According to r²SCAN+D3(BJ)-ATM, monoclinic Cl4 Po1 Te3 [Cm, #8] (remark: doubtful) has a hole mass (harmonic mean over directions) of 1.862 m_e. According to DFT (r2SCAN), orthorhombic Ga2 S1 Te2 [Imm2, #44] has a volume of 29.3 Å³ per atom. According to DFT (r2SCAN), 211 MAX phase Ta$_2$AlC has a phonon-limited resistivity at 300 K of 13.5 μΩ cm. Experiment gives Ta2AlC (P63/mmc) a resistivity of 25.6 μΩ cm (ceramic). At the PET-OMAD-S (machine-learned potential) level, orthorhombic As1 Sb1 Sn1 Zn1 [I2$_1$2$_1$2$_1$, #24] shows a formation energy of -0.07 eV per atom. According to HLE16, monoclinic Al1 B1 N2 [Pm, #6] (ε$_{biax}$ = +1.5% in the (100) plane, all other strains zero) has a calculated smallest direct gap of 3.845 eV. According to PET-OMAD-S (machine-learned potential), beta-Bi$_2$Ti$_4$O$_{11}$ (-1% axial strain in the [010] direction) has a volume of 12.1 Å³ per atom. As measured, unstrained Bi2Ti4O11 (C2/m) has a volume of 12.24 Å³/atom (diffraction). According to DFT (r2SCAN), MgLa2GeO6 [R-3] (+1% uniaxial strain along [11-20]) has a lattice constant c of 13.38 Å, a density of 6.635 g/cm³, a mean distance to the nearest neighbour of 2.017 Å, a longest distance from O to its first shell of neighbours of 2.051 Å and a mean transverse strain of -0.287 %. At the AM05 level, tetragonal Al2 C1 Mn2 Y1 [P4/mmm, #123] shows a magnetic moment of 0.29 μB per atom. At the sX-LDA level, monoclinic Al1 Ca3 Ga2 Nb1 O14 Si2 [C2, #5] (uniaxial strain ∥ [100]: +1%, transverse dimensions constant) shows a calculated band gap of 5.23 eV. At the hybrid DFT (HSE06) level, orthorhombic Ba1 N8 O1 Si6 [Imm2, #44] (-2.4% equibiaxial strain in (001)) shows a calculated smallest direct gap of 5.836 eV. According to DFT (PBEsol), Ba3SrHf4O12 [Amm2] (+3.6% biaxial strain in the (001) plane, other dimensions held) has a calculated smallest direct gap of 3.424 eV. At the DFT (r2SCAN) level, triclinic Ag1 Li1 Se3 Si1 Te1 Zn1 [P1, #1] (remark: without LO-TO splitting) shows a highest zone-center phonon of 414 cm⁻¹. At the r²SCAN+rVV10 level, tetragonal Au1 Ni2 Zn1 [I-4m2, #119] shows a formation energy of -0.07 eV per atom. According to DFT (PBEsol), tetragonal In1 Rh1 Zr4 [P4/mmm, #123] has an elastic constant C33 of 131.0 GPa, an elastic constant C44 of 67.54 GPa, a Poisson's ratio (Hill average) of 0.343, a longitudinal speed of sound in a polycrystal of 4.748 km/s, a transverse speed of sound in a polycrystal of 2.322 km/s and an elastic Debye temperature of 283.9 K. According to PET-MAD-S 1.6+D3(BJ) (machine-learned potential), cubic Cs2 F6 Pb1 Zn1 [Fm-3m, #225] (remark: without LO-TO splitting) has a highest zone-center phonon of 466 cm⁻¹. At the hybrid DFT (HSE06) level, orthorhombic Ca1 Pb2 S5 Sn2 [Imm2, #44] shows a calculated band gap of 0.73 eV.